{"formula": "CuAgIrTi", "sg": "F-43m, #216", "xc": "vdW-DF2", "volume [Å³ per atom]": 16.1}
{"formula": "PdSrO3", "sg": "P6_322, #182", "xc": "SevenNet-0 (machine-learned potential)", "remark": "without LO-TO splitting", "highest zone-center phonon [cm⁻¹]": 592}
{"formula": "InCd2AuSe4", "sg": "Cm, #8", "xc": "HISS", "computed band gap [eV]": 0.69}
{"formula": "Co2WTa3", "sg": "Fmm2, #42", "case": "+1.5% biaxial strain in the (001) plane", "xc": "DFT (LDA)", "density of states within about 0.2 eV of the Fermi level [states/eV per atom]": 0.868}
{"formula": "W2Ca3O9", "sg": "R-3m, #166", "xc": "DFT-r2SCAN", "remark": "doubtful", "hole mass (harmonic mean over directions) [m_e]": 1.391}
{"formula": "dititanium nitride", "sg": "P6_3/mmc, #194", "xc": "DFT-PBEsol", "resistivity times mean free path, ρλ (along c) [10⁻¹⁶ Ω m²]": 12.39}
{"formula": "ZnCaGeS4", "sg": "I-4, #82", "xc": "DFT-r2SCAN", "remark": "without LO-TO splitting", "highest zone-center phonon [cm⁻¹]": 405}
{"formula": "SnTiCu2O6", "sg": "Pmm2, #25", "xc": "LDA+U", "remark": "not the ground state", "computed band gap [eV]": 0.74}
{"formula": "AlAg2", "sg": "C2/m, #12", "xc": "DFT-HSE06", "lowest optical phonon at the zone centre (negative if imaginary) [cm⁻¹]": 57.91}
{"formula": "Bi2Sb2S2TeSe3", "sg": "Cm, #8", "xc": "DFT (LDA)", "remark": "doubtful: it includes the strain energy of another functional's geometry", "energy of mixing from BiSbSTe2 and BiSbSSe2 in the C2/m structure [meV/atom]": -8.748}
{"formula": "Nb2CdMgS7", "sg": "C2, #5", "xc": "PET-OMat-S (machine-learned potential)", "highest zone-centre vibration of the computed cell [cm⁻¹]": 424.9}
{"formula": "PdPtSi", "sg": "P4/nmm, #129", "xc": "MACE-MPA-0 (machine-learned potential)", "remark": "without LO-TO splitting", "highest zone-center phonon [cm⁻¹]": 462}
{"formula": "bismuth oxyselenide", "sg": "I4/mmm, #139", "case": "+1.5% uniaxial strain along [001]", "xc": "DFT-PBEsol", "remark": "doubtful", "lattice thermal conductivity across the c axis at 300 K [W/(m K)]": 3.128, "expt.": "unstrained Bi2O2Se (I4/mmm): thermal conductivity 1.74 W/(m K) (single crystal, in the basal plane, 300 K, frequency-domain thermoreflectance)"}
{"formula": "SiO2", "sg": "I-42d", "case": "+2% uniaxial strain along [110]", "xc": "SCAN+rVV10", "volume [Å³ per atom]": 14.9, "expt.": "unstrained SiO2 (P3221): volume 12.56 Å³/atom (298 K, diffraction)"}
{"formula": "AlAgGeS4", "sg": "I-4, #82", "xc": "AM05", "formation energy [eV per atom]": -0.51}
{"formula": "Cu2CaC2", "sg": "Fddd, #70", "xc": "DFT-HSE06", "formation energy [eV per atom]": 0.88}
{"formula": "ZrSc4Mg", "sg": "P4/mmm, #123", "xc": "DFT-PBEsol", "lowest optical phonon at the zone centre (negative if imaginary) [cm⁻¹]": 83.27, "resistivity from phonons at 300 K (in the basal plane) [μΩ cm]": 54.34, "resistivity from phonons at 300 K (along c) [μΩ cm]": 114.4, "electron-phonon coupling constant λ": 0.474, "electrons' mean free path at 300 K [nm]": 2.484}
{"formula": "SnZnCu2Se3S", "sg": "Cm, #8", "xc": "HSE03", "volume [Å³ per atom]": 22.7}
{"formula": "AlIn5As2Sb4", "sg": "P3m1, #156", "case": "-1% biaxial strain in the (0001) plane", "xc": "MACE-MPA-0 (machine-learned potential)", "lowest optical phonon at the zone centre (negative if imaginary) [cm⁻¹]": 22.13}
{"formula": "ZnCdS2", "sg": "R3m, #160", "xc": "vdW-DF-C09", "computed band gap [eV]": 1.36}
{"formula": "Ge6S2Te3Se", "sg": "Cm, #8", "xc": "BLYP", "computed band gap [eV]": 0.54}
{"formula": "Zn4HgSe4Te", "sg": "Imm2, #44", "xc": "DFT-r2SCAN", "remark": "without LO-TO splitting", "highest zone-center phonon [cm⁻¹]": 222}
{"formula": "Al", "sg": "P6/mmm", "xc": "r²SCAN+rVV10", "density of states within about 0.2 eV of the Fermi level [states/eV per atom]": 0.384, "mean Fermi velocity [10⁵ m/s]": 15.00}
{"formula": "Ga4CdP4S", "sg": "R3m, #160", "xc": "HLE16", "hole mass (harmonic mean over directions) [m_e]": 0.336}
{"formula": "chalcopyrite cadmium germanium diarsenide", "sg": "I-42d, #122", "xc": "B1WC", "remark": "doubtful: the run may have ended in a false, metastable or unconverged electronic or spin state", "computed smallest direct gap [eV]": 0.205, "expt.": "band gap 0.53 eV"}
{"formula": "Sn2Ge3", "sg": "R-3m, #166", "xc": "DFT-PBEsol", "volume [Å³ per atom]": 27.5}
{"formula": "hexagonal close-packed nickel", "xc": "CHGNet 0.3.0 (machine-learned potential)", "lowest optical phonon at the zone centre (negative if imaginary) [cm⁻¹]": 157.0}
{"formula": "LaRhGa", "sg": "Amm2", "xc": "DFT-r2SCAN", "phonon-limited resistivity at 300 K [μΩ cm]": 48.8}
{"formula": "GaHf2N", "sg": "P6_3/mmc, #194", "case": "+1.5% uniaxial strain along [1-100], other dimensions held", "xc": "DFT-PBEsol", "lowest optical phonon at the zone centre (negative if imaginary) [cm⁻¹]": 56.55}
{"formula": "Na2KCsTe2", "sg": "P-3m1, #164", "xc": "TM", "computed smallest direct gap [eV]": 2.137}
{"formula": "AgScSeTe", "sg": "R-3m, #166", "xc": "DFT-r2SCAN", "static dielectric constant": 26.5}
{"formula": "GaFe2Ge", "sg": "Fm-3m, #225", "xc": "PET-OMat-S (machine-learned potential)", "longitudinal speed of sound in a polycrystal [km/s]": 5.527, "transverse speed of sound in a polycrystal [km/s]": 2.825, "elastic Debye temperature [K]": 411.4}